EuVO4 (I41/a): theory against experiment

Bulk modulus
- experiment: 135 GPa (powder, high-pressure XRD in methanol-ethanol-water)
- calculated, r2SCAN: 138 GPa